Relaxed structures from a DFT study of Sc on Ti's site in SrTiO3 (Pm-3m)

They can include metastable forms and reference structures, such as a clean host or a free molecule. Learned potentials proposed many of the starting structures, and made any amorphous part.

A periodic cell (O36ScSr12Ti11, charge -1), relaxed in r2SCAN with forces of up to 0.17 eV/Å left:
60
Lattice="3.9067 7.8133 3.9067 3.9067 3.9067 -7.8133 -3.9067 7.8133 -3.9067" pbc="T T T"
O 0.003 9.902 -9.675
O 2.08 9.814 -7.819
Sr 0.003 11.698 -7.818
O 1.809 13.571 -7.74
O 3.834 5.652 -6.009
O 0.018 9.6 -6.011
O 3.908 13.507 -5.977
Ti 1.97 5.847 -5.87
O 2.119 7.808 -5.933
Ti -1.94 9.759 -5.865
Ti 1.961 9.762 -5.869
Ti 1.961 13.665 -5.873
O 2.111 15.618 -5.927
O -0.006 6.024 -5.757
O 5.663 7.889 -5.777
O 3.903 9.957 -5.772
O 1.785 11.705 -5.771
O 5.704 15.601 -5.799
O -1.794 9.844 -3.996
O 2.06 5.934 -3.911
Sr 0.024 7.808 -3.922
Sr 3.899 7.81 -3.9
O 1.868 9.673 -3.919
O 5.973 9.861 -3.909
Sr 0.02 11.718 -3.916
Sr 3.914 11.715 -3.912
O 5.726 13.598 -3.921
O 2.068 13.732 -3.897
Sr 3.912 15.609 -3.923
O 2.135 3.906 -2.054
O 0.014 5.652 -2.062
O 3.925 9.589 -2.067
O 0.005 13.519 -2.063
Ti 1.966 5.846 -1.959
Ti -1.933 5.856 -1.967
O -1.752 7.721 -2.05
Sc -1.947 9.763 -1.966
Ti 1.956 9.761 -1.953
Ti 5.863 9.765 -1.958
O 2.149 11.716 -2.04
Ti 1.974 13.661 -1.966
O 0.01 2.105 -1.851
O 1.801 7.801 -1.898
O 5.674 11.708 -1.883
O 1.801 15.619 -1.906
O 3.899 6.007 -1.819
O 0.085 9.955 -1.831
Sr -0.003 3.911 -0.009
O 1.839 5.793 -0.009
Sr 0.016 7.795 -0.009
Sr 3.918 7.816 -0.004
O 5.759 9.696 -0.023
O 2.093 9.828 -0.004
Sr 0.015 11.729 0.015
Sr 3.914 11.7 -0.012
O 1.848 13.563 -0.011
Sr 0.006 15.598 -0.031
Ti 1.954 5.848 1.946
O 2.121 7.827 1.876
Ti 1.963 9.76 1.951

A periodic cell (O36ScSr12Ti11, charge +1), relaxed in r2SCAN with forces of up to 0.22 eV/Å left:
60
Lattice="3.9067 7.8133 3.9067 3.9067 3.9067 -7.8133 -3.9067 7.8133 -3.9067" pbc="T T T"
Ti 1.915 9.666 -9.776
O 1.269 11.913 -9.76
O 1.978 9.844 -7.858
O 2.075 5.875 -7.784
Sr 3.929 15.631 -7.762
O 2.064 13.723 -7.722
Sr -0.047 11.675 -7.647
Ti 1.844 5.81 -5.867
O 2.196 7.777 -5.878
O 5.635 7.903 -5.87
O 0.044 9.693 -5.901
Ti 1.985 9.761 -5.872
Ti 5.816 9.765 -5.863
O 3.909 9.921 -5.876
Ti 1.955 13.687 -5.87
O 3.889 17.417 -5.876
O 4.104 5.205 -5.837
O 0.033 5.961 -5.847
Ti -1.97 9.762 -5.848
O 1.934 11.718 -5.831
O -0.002 13.629 -5.818
O 3.953 13.718 -5.762
O 1.898 15.612 -5.794
Sr 0.069 7.839 -3.964
O -1.867 9.82 -3.991
Sr 0.044 11.754 -3.979
O 1.983 1.997 -3.924
O 2.037 5.886 -3.943
O -1.973 5.962 -3.888
O 1.994 9.766 -3.917
O 5.866 9.775 -3.916
Sr 3.877 11.705 -3.918
O 1.979 13.637 -3.861
Sr 3.852 15.627 -3.904
Sr 3.913 7.862 -3.838
O 0.015 1.956 -1.972
O -1.854 3.948 -1.969
O 1.886 3.947 -1.99
Ti 1.951 5.909 -1.957
O -0.053 6.098 -1.993
O 2.062 7.817 -1.952
O 0.12 9.646 -1.961
Sc -1.811 9.894 -1.958
O 5.731 11.707 -1.974
O -0.016 13.607 -1.97
Ti 1.887 13.679 -1.968
O 1.913 15.624 -2
O 3.928 9.73 -1.943
Ti 2.005 9.777 -1.949
Ti 5.871 9.769 -1.938
O 2.019 11.733 -1.901
Sr 0.017 3.952 -0.063
O 1.925 5.884 -0.015
Sr 3.917 7.819 -0.028
O 1.963 9.786 0.028
Sr 3.925 11.684 -0.001
Sr 0.055 7.826 0.05
O 1.988 7.842 1.944
Ti 1.966 9.721 1.96
Sr 3.851 7.76 3.776

A periodic cell (O36ScSr12Ti11, charge +1), relaxed in r2SCAN with forces of up to 0.21 eV/Å left:
60
Lattice="3.9067 7.8133 3.9067 3.9067 3.9067 -7.8133 -3.9067 7.8133 -3.9067" pbc="T T T"
O -0.002 9.779 -9.725
O 1.893 7.768 -9.638
O 2.071 9.821 -7.819
Sr 0.013 11.617 -7.766
Sr 3.907 11.719 -7.809
Sr 3.9 15.626 -7.777
O 1.768 13.596 -7.749
O 2.326 5.763 -7.639
O 3.545 5.779 -6.729
O 0.035 9.663 -6.001
O 2.068 7.811 -5.853
Ti 1.944 9.744 -5.891
Ti 1.937 13.658 -5.864
O 2.046 15.603 -5.909
O 0.021 5.971 -5.808
O 5.577 7.875 -5.812
Ti 5.795 9.746 -5.838
Ti -1.954 9.751 -5.847
O 3.89 9.953 -5.792
O 1.842 11.717 -5.784
O 3.961 13.565 -5.764
O 1.864 3.911 -5.724
Ti 1.834 5.873 -5.683
O -1.741 9.843 -4.009
O 2.219 5.921 -3.902
Sr -0.042 7.842 -3.9
O 1.886 9.727 -3.893
O 5.886 9.822 -3.895
Sr 0.018 11.726 -3.939
Sr 3.883 11.693 -3.91
O 2 13.712 -3.87
Sr 3.859 15.637 -3.942
O 1.934 17.484 -3.921
Sr 3.926 7.878 -3.82
O 0.019 5.798 -2.09
O -1.982 7.746 -2.051
O 0.04 2.051 -1.954
O 2.051 3.928 -2.037
Ti -1.945 5.852 -1.982
O 3.912 9.664 -1.971
Sc -1.921 9.779 -1.989
Ti 1.952 9.764 -2.006
O 2.109 11.71 -2.009
O -0.017 13.515 -1.991
Ti 1.9 13.631 -1.988
Ti 1.985 5.863 -1.904
O 1.862 7.824 -1.916
Ti 5.866 9.776 -1.92
O 1.863 15.592 -1.887
O 3.903 5.963 -1.778
O 0.051 9.893 -1.825
Sr 0.003 4.014 -0.085
Sr 0.026 15.421 -0.087
O 1.852 5.848 0
Sr 3.928 7.813 0.003
O 2.008 9.825 0.029
Sr 3.892 11.68 0.011
O 1.898 13.532 -0.005
Ti 2.004 9.751 1.844
O 2.087 7.83 1.937

A periodic cell (O36ScSr12Ti11, charge +1), relaxed in r2SCAN with forces of up to 0.19 eV/Å left:
60
Lattice="3.9067 7.8133 3.9067 3.9067 3.9067 -7.8133 -3.9067 7.8133 -3.9067" pbc="T T T"
Ti 1.938 9.752 -9.781
O 1.849 11.655 -9.838
O -0.015 9.759 -9.71
O 2.025 9.719 -7.779
Sr -0.024 11.65 -7.798
O 1.791 13.529 -7.733
O 3.718 6.209 -6.004
O 3.874 13.527 -5.958
O 2.805 7.415 -5.946
O 0.065 9.484 -5.941
Ti -1.942 9.715 -5.862
Ti 5.807 9.772 -5.872
Ti 1.954 13.701 -5.878
O 2.04 15.606 -5.948
O 1.939 3.901 -5.758
Ti 1.77 5.718 -5.846
O -0.002 6.092 -5.782
Ti 1.955 9.898 -5.849
O 3.9 9.975 -5.822
Ti 5.855 13.646 -5.847
O 5.769 15.588 -5.819
O 5.81 7.925 -5.721
O 1.751 11.68 -5.737
O 1.95 9.538 -3.969
O -1.885 9.839 -3.989
Sr 3.874 15.61 -3.978
O 1.993 5.909 -3.917
O 5.905 9.902 -3.89
Sr 3.881 11.698 -3.932
Sr -0.051 11.756 -3.881
O 5.701 13.556 -3.907
O 2.036 13.732 -3.906
O 1.918 17.504 -3.922
Sr -0.065 7.824 -3.839
Sr 3.949 7.833 -3.801
O 2.09 11.714 -2.076
O 2.086 3.893 -2.04
O -0.018 5.808 -2.025
Ti 1.989 5.866 -1.986
O 3.936 9.69 -1.994
Ti 5.871 9.729 -1.96
O 0.013 13.599 -2.014
Ti 1.886 13.664 -1.978
O -0.006 2.047 -1.92
O 1.896 7.803 -1.88
Sc -1.927 9.808 -1.945
O 0.075 9.842 -1.917
Ti 1.969 9.755 -1.945
O 1.808 15.614 -1.902
O 3.89 5.96 -1.844
Sr 0.08 3.96 -0.203
O 1.879 5.789 -0.005
Sr 0.039 7.807 -0.036
Sr 3.892 7.82 0.012
O 2.011 9.835 -0.023
Sr 0.024 11.726 -0.005
Sr 3.871 11.666 0.04
O 1.895 13.564 -0.019
O 2.082 7.835 1.861
Sr 3.882 7.773 3.846

A periodic cell (O78ScSr26Ti25, charge +1), relaxed in r2SCAN:
130
Lattice="11.72 3.9067 0 0 11.72 -3.9067 3.9067 0 11.72" pbc="T T T"
O 2.078 7.859 -1.963
Ti 9.734 9.769 -1.954
O 11.721 9.853 -1.956
O 3.818 10.051 -1.95
O 5.989 11.7 -1.953
O 11.677 13.497 -1.953
O 5.691 7.833 -1.937
O 7.786 9.645 -1.945
Ti 1.898 9.651 -1.95
Ti 5.827 9.804 -1.946
O 9.654 11.684 -1.923
O 7.819 13.647 -1.948
Ti 9.749 13.656 -1.947
O 2.011 2.015 -0.09
Sr 3.945 3.924 -0.064
Sr 11.693 7.835 -0.064
Sr 7.786 3.881 -0.021
O 9.828 5.838 0.039
O 1.939 5.894 -0.015
O 5.85 5.853 0.016
Sr 3.899 7.811 0.016
Sr 7.774 7.822 -0.025
O 9.769 9.728 0.02
O 5.833 9.764 0.003
O 1.925 9.876 -0.025
Sr 7.812 11.706 0.012
Sr 11.668 11.701 0.014
O 9.767 13.665 0.016
Sr 3.956 11.727 0.074
O 5.756 7.796 1.948
O 2.051 7.852 1.906
O 1.224 0.22 1.954
O 4.012 1.808 1.951
Ti 5.904 1.945 1.969
Sc 2.079 2.096 1.956
O 5.91 3.91 1.966
O 9.633 3.869 1.965
O 1.724 4.022 1.951
O 11.892 5.231 1.959
O 3.888 5.763 1.959
Ti 9.635 5.803 1.953
Ti 1.9 5.898 1.957
Ti 5.769 5.852 1.961
O 7.831 5.973 1.961
O 10.055 7.734 1.975
O 7.828 9.594 1.951
Ti 5.856 9.745 1.967
Ti 9.774 9.722 1.962
Ti 1.946 9.772 1.964
O 3.909 9.844 1.957
O 11.704 9.959 1.973
O 5.944 11.701 1.958
O 9.649 11.695 1.965
Ti 9.742 13.632 1.974
O 11.714 13.602 1.958
O 5.869 1.955 3.921
Sr 7.793 3.871 3.941
O 9.825 5.832 3.898
O 5.856 5.879 3.907
Sr 3.887 7.83 3.926
Sr 7.786 7.812 3.943
O 5.87 9.746 3.908
O 9.748 9.735 3.912
O 13.671 9.811 3.913
Sr 3.892 11.715 3.904
Sr 7.809 11.707 3.913
Sr 11.697 11.727 3.928
O 13.663 13.649 3.903
O 9.782 13.654 3.907
O 2.01 2.01 4.001
Sr 3.941 3.933 3.993
Sr 11.71 7.842 3.987
Sr 11.649 3.846 4.058
O 7.812 5.853 5.839
O 3.898 9.779 5.836
O 5.878 11.724 5.815
O 3.919 1.913 5.926
Ti 5.867 1.945 5.893
O 7.816 2.008 5.867
O 5.828 3.92 5.858
O 9.782 3.903 5.898
O 13.625 3.916 5.917
Ti 9.77 5.849 5.868
O 3.904 5.876 5.862
Ti 5.86 5.86 5.877
O 11.713 5.89 5.893
Ti 13.671 5.857 5.859
O 5.856 7.831 5.893
O 9.742 7.807 5.859
O 13.696 7.834 5.906
Ti 5.85 9.76 5.866
O 7.799 9.761 5.878
Ti 9.753 9.757 5.868
O 11.708 9.754 5.867
Ti 13.669 9.765 5.867
O 9.744 11.711 5.864
O 13.668 11.721 5.882
Ti 9.753 13.679 5.86
O 11.716 13.651 5.851
Ti 13.637 13.659 5.854
Sr 15.542 15.571 7.674
O 5.891 1.97 7.797
Sr 3.89 3.893 7.813
Sr 7.819 3.895 7.809
Sr 11.707 3.909 7.831
O 5.865 5.901 7.812
O 9.753 5.881 7.827
Sr 3.863 7.789 7.798
Sr 7.824 7.795 7.794
Sr 11.71 7.817 7.817
O 9.734 9.755 7.823
O 13.661 9.78 7.829
O 5.823 9.876 7.837
Sr 7.856 11.724 7.756
Sr 11.712 11.716 7.815
O 13.668 13.662 7.812
O 13.642 5.88 7.855
O 3.905 1.913 9.74
O 7.827 1.993 9.729
O 5.796 3.928 9.717
Ti 13.667 5.872 9.747
Ti 5.851 1.917 9.772
O 9.8 3.915 9.761
O 13.614 3.906 9.764
Ti 5.846 5.792 9.767
O 7.796 5.788 9.781
Ti 9.746 5.883 9.767
O 11.7 5.946 9.812
O 13.737 7.811 9.787
O 9.784 1.964 11.71

A periodic cell (O78ScSr26Ti25, charge +1), relaxed in r2SCAN:
130
Lattice="11.72 3.9067 0 0 11.72 -3.9067 3.9067 0 11.72" pbc="T T T"
O 7.827 13.603 -2.052
O 3.909 9.731 -2.006
Ti 1.952 9.768 -1.962
Ti 5.864 9.773 -1.966
Ti 9.77 9.775 -1.967
O 1.875 11.658 -2.027
O 9.798 11.699 -1.99
Ti 9.764 13.673 -1.957
O 1.936 7.8 -1.949
O 7.82 9.796 -1.919
O 5.822 11.713 -1.946
O 11.708 13.649 -1.905
O 2.182 1.99 -0.124
Sr 11.748 7.955 -0.097
Sr 7.798 3.849 0.002
Sr 3.932 3.922 -0.042
O 1.931 5.86 -0.011
O 5.86 5.885 0.012
Sr 3.895 7.817 -0.015
Sr 7.791 7.864 -0.013
O 5.822 9.728 -0.013
O 2.014 9.787 -0.007
O 9.819 9.789 0.006
Sr 3.937 11.679 -0.013
Sr 7.825 11.712 -0.009
Sr 11.717 11.722 -0.019
O 9.705 13.621 0.003
O 10.159 5.82 0.182
O 11.361 5.818 1.096
Sc 1.995 1.963 1.889
O 5.971 3.912 1.924
O 3.896 5.736 1.932
O 7.825 5.954 1.939
O 2.068 7.828 1.931
Ti 1.959 9.742 1.946
O 7.814 9.683 1.907
Ti 5.862 9.755 1.945
O 5.934 11.714 1.904
O 11.732 13.586 1.877
Ti 5.872 1.953 1.96
O 1.724 3.974 1.971
Ti 5.789 5.85 1.962
Ti 1.916 5.855 1.952
O 5.771 7.801 1.966
O 9.842 7.817 2.005
Ti 9.765 9.759 1.955
O 3.914 9.854 1.991
O 11.707 9.928 1.987
O 9.655 11.724 1.991
Ti 9.757 13.645 1.967
O 3.955 2.025 2.118
O 9.695 3.914 2.057
Ti 9.634 5.864 2.133
O 1.619 1.91 3.918
O 5.999 1.966 3.896
Sr 3.935 3.928 3.928
O 5.848 5.833 3.89
O 1.989 5.913 3.912
O 10.008 5.883 3.921
Sr 3.903 7.819 3.913
Sr 7.786 7.867 3.944
O 5.92 9.776 3.885
O 9.739 9.768 3.916
Sr 3.928 11.7 3.868
Sr 7.809 11.713 3.893
Sr 11.715 11.728 3.915
O 13.62 13.65 3.914
O 9.901 13.699 3.901
Sr 7.786 3.841 3.96
Sr 11.704 3.781 3.958
Sr 11.712 7.908 3.977
O 3.881 1.884 5.693
O 9.849 3.908 5.832
O 7.853 5.791 5.778
Ti 13.642 5.843 5.755
O 5.943 7.804 5.795
O 13.748 7.812 5.817
O 3.924 9.704 5.795
O 11.73 9.718 5.838
Ti 5.873 9.755 5.843
O 5.839 11.706 5.838
Ti 9.756 13.671 5.85
Ti 5.856 1.936 5.855
O 7.822 2.041 5.944
O 5.794 3.91 5.852
O 13.602 3.911 5.903
O 3.924 5.922 5.895
Ti 5.889 5.863 5.855
Ti 9.804 5.852 5.941
O 9.717 7.808 5.875
O 7.828 9.808 5.887
Ti 9.774 9.771 5.861
Ti 13.695 9.763 5.855
O 9.824 11.723 5.857
O 13.634 11.719 5.916
O 11.738 13.717 5.937
Ti 13.662 13.663 5.853
O 11.727 5.937 6.05
Sr 3.957 11.543 7.698
O 5.765 1.922 7.754
Sr 3.945 3.924 7.778
Sr 7.827 3.903 7.813
Sr 11.731 3.883 7.816
O 9.755 5.829 7.848
O 5.947 5.898 7.786
O 13.747 5.904 7.829
Sr 3.916 7.801 7.815
Sr 7.825 7.825 7.82
Sr 11.733 7.845 7.816
O 5.828 9.702 7.786
O 13.645 9.702 7.817
O 9.807 9.777 7.812
Sr 7.836 11.698 7.775
Sr 11.725 11.717 7.806
O 13.747 13.713 7.819
O 7.85 1.92 9.574
Ti 13.749 5.865 9.636
Ti 5.877 1.959 9.747
O 5.924 3.921 9.69
O 3.926 5.829 9.699
Ti 5.891 5.878 9.748
O 9.842 7.804 9.738
O 3.95 2.005 9.783
O 9.769 3.913 9.795
O 13.752 3.918 9.767
O 7.845 5.899 9.807
Ti 9.794 5.865 9.813
O 11.809 5.819 9.933
O 13.654 7.797 9.853
O 9.665 1.944 11.711

A periodic cell (O78ScSr26Ti25, charge -1), relaxed in r2SCAN:
130
Lattice="11.72 3.9067 0 0 11.72 -3.9067 3.9067 0 11.72" pbc="T T T"
O 3.914 9.571 -2.012
Ti 1.945 9.77 -1.955
Ti 5.843 9.764 -1.95
Ti 9.759 9.767 -1.956
O 2.132 11.63 -2.022
O 9.911 11.709 -1.989
O 7.831 13.501 -2.037
Ti 9.748 13.674 -1.958
O 1.797 7.788 -1.912
O 7.81 9.894 -1.895
O 5.719 11.704 -1.917
O 11.717 13.807 -1.886
O 2.058 2.016 -0.086
Sr 3.917 3.915 -0.011
Sr 7.808 3.901 -0.007
O 1.876 5.816 -0.004
O 9.646 5.816 0
O 5.92 5.895 -0.002
Sr 3.904 7.808 0.006
Sr 7.81 7.81 0.001
Sr 11.709 7.818 -0.006
O 5.792 9.717 -0.003
O 2.018 9.806 0.006
O 9.826 9.809 0.005
Sr 3.908 11.707 0.007
Sr 7.81 11.716 -0.003
Sr 11.711 11.724 -0.002
O 9.694 13.632 0.003
O 6.04 3.911 1.908
O 3.899 5.721 1.885
O 11.627 5.684 1.862
Ti 9.766 5.849 1.947
O 2.098 7.833 1.909
O 9.9 7.823 1.92
O 7.806 9.63 1.895
O 5.994 11.719 1.898
O 11.717 13.541 1.882
Sc 1.95 1.952 1.955
Ti 5.854 1.959 1.962
O 9.578 3.897 2.001
O 1.766 3.993 2.026
Ti 1.949 5.855 1.958
Ti 5.87 5.855 1.957
O 7.787 6.028 2.034
O 5.707 7.817 1.987
Ti 1.952 9.754 1.953
Ti 5.861 9.759 1.958
Ti 9.775 9.764 1.954
O 3.904 9.918 2.018
O 11.703 9.958 2.014
O 9.604 11.727 1.996
Ti 9.759 13.665 1.959
O 3.992 2.123 2.054
O 5.976 1.988 3.908
Sr 3.908 3.917 3.922
Sr 7.811 3.905 3.915
Sr 11.701 3.894 3.921
O 5.77 5.809 3.904
O 2.008 5.94 3.922
O 9.822 5.901 3.918
Sr 3.907 7.809 3.904
Sr 7.816 7.817 3.913
Sr 11.707 7.812 3.928
O 9.706 9.727 3.908
O 5.921 9.807 3.898
Sr 3.898 11.72 3.909
Sr 7.802 11.711 3.902
Sr 11.716 11.723 3.917
O 13.6 13.61 3.919
O 9.864 13.711 3.905
O 1.838 1.883 3.995
O 3.907 1.826 5.788
O 9.889 3.906 5.824
O 7.802 5.729 5.789
O 5.981 7.806 5.79
O 13.789 7.82 5.831
O 3.908 9.641 5.793
O 11.712 9.645 5.808
O 9.881 11.715 5.825
Ti 5.859 1.945 5.864
O 5.725 3.905 5.89
O 13.535 3.901 5.95
Ti 13.668 5.846 5.86
Ti 5.862 5.861 5.862
Ti 9.769 5.854 5.864
O 3.897 5.98 5.928
O 9.643 7.81 5.897
Ti 5.853 9.765 5.861
Ti 9.762 9.762 5.861
Ti 13.676 9.761 5.861
O 7.812 9.882 5.913
O 5.737 11.707 5.888
O 13.543 11.72 5.935
Ti 9.753 13.674 5.86
Ti 13.663 13.667 5.858
O 11.722 13.796 5.932
O 7.816 2.097 5.95
O 11.7 5.987 5.975
O 5.777 1.895 7.789
Sr 3.91 3.901 7.812
Sr 7.809 3.909 7.815
Sr 11.714 3.9 7.814
O 9.659 5.814 7.817
O 5.925 5.912 7.803
O 13.748 5.914 7.838
Sr 3.898 7.812 7.815
Sr 7.807 7.804 7.806
Sr 11.723 7.814 7.822
O 5.797 9.683 7.799
O 13.602 9.717 7.823
O 9.817 9.799 7.813
Sr 7.818 11.715 7.795
Sr 11.709 11.712 7.81
O 9.699 13.627 7.804
O 13.756 13.722 7.817
Sr 15.618 15.614 7.799
O 7.823 1.821 9.652
O 5.99 3.905 9.682
O 13.798 3.901 9.734
O 3.899 5.702 9.704
O 11.707 5.709 9.682
O 9.917 7.799 9.725
Ti 5.859 1.963 9.768
O 3.898 2.073 9.838
O 9.634 3.9 9.804
Ti 5.853 5.869 9.771
Ti 9.766 5.864 9.766
Ti 13.667 5.861 9.763
O 7.805 5.986 9.842
O 13.531 7.807 9.823

A periodic cell (O36ScSr12Ti11, charge -1), relaxed in r2SCAN with forces of up to 0.12 eV/Å left:
60
Lattice="3.9067 7.8133 3.9067 3.9067 3.9067 -7.8133 -3.9067 7.8133 -3.9067" pbc="T T T"
Sr 3.897 7.817 -7.819
O 1.964 9.743 -7.811
Sr -0.009 11.712 -7.807
Sr 3.912 15.627 -7.807
O 1.939 13.668 -7.733
O -0.015 5.878 -5.853
Ti 1.95 5.859 -5.86
O 3.825 5.855 -5.867
O 1.938 7.82 -5.854
O 5.86 7.897 -5.854
Ti -1.955 9.766 -5.862
O 0.008 9.773 -5.889
Ti 1.951 9.765 -5.859
O 3.902 9.796 -5.866
Ti 5.856 9.769 -5.861
Ti 1.951 13.671 -5.859
O 3.906 13.667 -5.855
Ti 5.858 13.672 -5.86
O 5.853 15.608 -5.86
O 3.902 17.56 -5.86
O 1.941 11.713 -5.839
O -0.008 13.668 -5.829
O 1.95 15.627 -5.839
O -1.942 9.772 -3.988
O 1.934 5.873 -3.9
Sr 0.005 7.805 -3.914
Sr 3.899 7.818 -3.9
O 1.975 9.753 -3.914
O 5.865 9.795 -3.902
Sr 0.005 11.725 -3.912
Sr 3.903 11.722 -3.903
Sr 7.805 11.717 -3.913
O 1.955 13.661 -3.892
O 5.838 13.674 -3.909
Sr 3.902 15.624 -3.905
O 1.968 3.913 -1.976
Ti -1.953 5.857 -1.952
Ti 1.953 5.859 -1.953
O -1.948 7.73 -1.961
O 1.966 7.806 -1.961
O 3.922 9.748 -1.959
Sc -1.954 9.767 -1.954
O 0.081 9.771 -1.951
Ti 1.954 9.764 -1.953
Ti 5.857 9.766 -1.952
O 1.983 11.72 -1.965
O 0.004 13.696 -1.954
Ti 1.953 13.671 -1.955
O 1.958 15.626 -1.974
O 0.004 5.826 -1.949
O 5.83 11.719 -1.942
O 1.941 5.884 -0.004
Sr 0.006 7.807 0.006
Sr 3.909 7.815 -0.003
O 1.972 9.765 0.001
O 5.859 9.778 -0.015
Sr 3.907 11.716 -0.003
O 1.947 13.644 -0.005
O 3.905 9.773 1.945
O 1.96 7.832 1.954

A periodic cell (O78ScSr26Ti25, charge -1), relaxed in r2SCAN with forces of up to 0.13 eV/Å left:
130
Lattice="11.72 3.9067 0 0 11.72 -3.9067 3.9067 0 11.72" pbc="T T T"
O 1.952 7.798 -1.966
O 3.915 9.736 -1.957
O 7.814 9.747 -1.954
Ti 1.95 9.767 -1.955
Ti 5.858 9.766 -1.956
Ti 9.764 9.765 -1.955
O 1.954 11.634 -1.961
O 5.883 11.706 -1.956
O 11.713 13.645 -1.954
O 7.83 13.658 -1.955
Ti 9.763 13.674 -1.954
O 9.76 11.713 -1.948
O 1.962 1.956 -0.087
Sr 3.907 3.906 -0.001
Sr 7.814 3.906 0.004
O 1.949 5.882 -0.005
O 5.849 5.857 -0.003
O 9.738 5.861 -0.007
Sr 3.903 7.815 -0.001
Sr 7.811 7.811 0.002
Sr 11.718 7.817 -0.002
O 1.954 9.746 0.006
O 5.861 9.764 -0.003
O 9.766 9.768 0.002
Sr 3.908 11.715 0
Sr 7.817 11.721 -0.002
Sr 11.721 11.72 0
O 9.776 13.676 0.004
O 11.634 5.863 1.949
O 5.867 7.82 1.947
O 5.858 11.719 1.944
Ti 5.862 1.949 1.954
Sc 1.955 1.955 1.953
O 3.994 1.95 1.958
O 5.884 3.912 1.951
O 9.744 3.9 1.956
O 1.952 3.994 1.961
Ti 1.952 5.862 1.955
O 3.913 5.89 1.953
Ti 5.863 5.859 1.953
O 7.798 5.875 1.954
Ti 9.767 5.861 1.952
O 1.952 7.83 1.966
O 9.745 7.826 1.956
Ti 1.952 9.763 1.954
O 3.91 9.776 1.952
Ti 5.863 9.766 1.953
O 7.813 9.785 1.953
Ti 9.768 9.767 1.954
O 11.71 9.798 1.956
O 9.757 11.725 1.956
Ti 9.766 13.674 1.957
O 11.719 13.682 1.952
O 13.672 15.62 1.984
O 5.89 1.951 3.913
Sr 3.907 3.911 3.906
Sr 7.813 3.906 3.902
Sr 11.718 3.907 3.91
O 5.851 5.858 3.906
O 9.74 5.861 3.915
Sr 3.904 7.814 3.905
Sr 7.81 7.813 3.903
Sr 11.717 7.815 3.911
O 5.862 9.758 3.901
O 9.766 9.767 3.909
O 13.669 9.792 3.92
Sr 3.907 11.724 3.906
Sr 7.813 11.725 3.903
Sr 11.723 11.723 3.909
O 9.786 13.674 3.906
O 13.679 13.666 3.914
O 1.944 1.951 3.994
O 5.856 3.91 5.848
O 5.859 7.813 5.839
O 5.862 11.712 5.831
O 3.912 1.955 5.878
Ti 5.859 1.952 5.863
O 7.819 1.96 5.868
O 9.763 3.909 5.86
O 3.904 5.859 5.863
Ti 5.859 5.863 5.858
O 7.807 5.861 5.867
Ti 9.764 5.86 5.859
O 11.706 5.862 5.887
Ti 13.672 5.858 5.861
O 9.763 7.814 5.859
O 13.672 7.821 5.889
O 3.908 9.768 5.856
Ti 5.86 9.769 5.861
O 7.815 9.767 5.859
Ti 9.766 9.765 5.86
O 11.717 9.764 5.861
Ti 13.673 9.763 5.86
O 9.767 11.717 5.86
O 13.674 11.721 5.88
Ti 9.765 13.673 5.861
O 11.725 13.673 5.851
Ti 13.673 13.672 5.86
O 5.87 1.952 7.796
Sr 3.907 3.901 7.814
Sr 7.809 3.904 7.811
Sr 11.722 3.911 7.816
O 5.854 5.869 7.806
O 9.744 5.859 7.815
O 13.662 5.86 7.83
Sr 3.908 7.812 7.815
Sr 7.809 7.809 7.813
Sr 11.719 7.806 7.816
O 5.861 9.741 7.801
O 9.766 9.765 7.811
O 13.671 9.774 7.818
Sr 3.907 11.717 7.812
Sr 7.815 11.718 7.811
Sr 11.723 11.72 7.816
O 9.793 13.67 7.804
O 13.682 13.676 7.813
O 3.901 1.95 9.748
O 7.826 1.951 9.74
O 5.86 3.914 9.735
Ti 5.861 1.955 9.766
O 9.767 3.904 9.768
O 13.677 3.903 9.777
Ti 5.858 5.865 9.768
O 7.812 5.852 9.77
Ti 9.765 5.859 9.766
O 11.713 5.852 9.759
Ti 13.675 5.859 9.764
O 9.777 7.807 9.765
O 13.675 7.813 9.776
O 15.622 9.756 9.767

A periodic cell (O36ScSr12Ti11, charge +1), relaxed in HSE06 with forces of up to 0.13 eV/Å left:
60
Lattice="3.9067 7.8133 3.9067 3.9067 3.9067 -7.8133 -3.9067 7.8133 -3.9067" pbc="T T T"
O 1.915 7.768 -9.657
O -0.002 9.769 -9.729
O 2.054 9.805 -7.816
Sr 3.909 11.704 -7.801
Sr 3.9 15.637 -7.772
Sr 0.006 11.611 -7.746
O 1.785 13.607 -7.749
O 2.323 5.782 -7.62
O 3.5 5.793 -6.746
O 0.036 9.693 -5.979
Ti 1.937 9.736 -5.902
Ti 1.933 13.659 -5.876
O 2.026 15.603 -5.896
O 0.02 5.948 -5.802
O 2.035 7.82 -5.837
O 5.619 7.875 -5.814
Ti -1.965 9.746 -5.837
Ti 5.789 9.739 -5.83
O 3.897 9.92 -5.801
O 1.873 11.72 -5.793
O 3.965 13.589 -5.771
O 1.877 3.907 -5.725
Ti 1.821 5.868 -5.673
O -1.769 9.829 -4.007
O 2.204 5.916 -3.904
Sr -0.039 7.838 -3.903
O 1.904 9.737 -3.891
O 5.888 9.82 -3.899
Sr 0.022 11.726 -3.947
Sr 3.874 11.687 -3.921
O 2.006 13.7 -3.867
Sr 3.854 15.648 -3.945
O 1.943 17.496 -3.922
Sr 3.927 7.883 -3.812
O 0.021 5.821 -2.074
O 0.04 2.027 -1.957
O 2.027 3.931 -2.028
Ti -1.949 5.861 -1.994
O -1.996 7.747 -2.03
O 3.917 9.68 -1.972
Sc -1.888 9.779 -1.983
Ti 1.959 9.762 -2.025
O 2.089 11.71 -1.994
O -0.009 13.54 -1.994
Ti 1.887 13.626 -1.997
Ti 1.983 5.863 -1.889
O 1.897 7.822 -1.921
Ti 5.865 9.782 -1.908
O 1.887 15.594 -1.898
O 3.911 5.933 -1.789
O 0.065 9.863 -1.837
Sr -0.001 4.019 -0.094
Sr 0.022 15.43 -0.101
O 1.865 5.85 -0.003
Sr 3.934 7.803 -0.003
O 2.009 9.816 0.028
Sr 3.888 11.681 0.018
O 1.901 13.554 -0.001
Ti 1.994 9.751 1.817
O 2.064 7.834 1.943
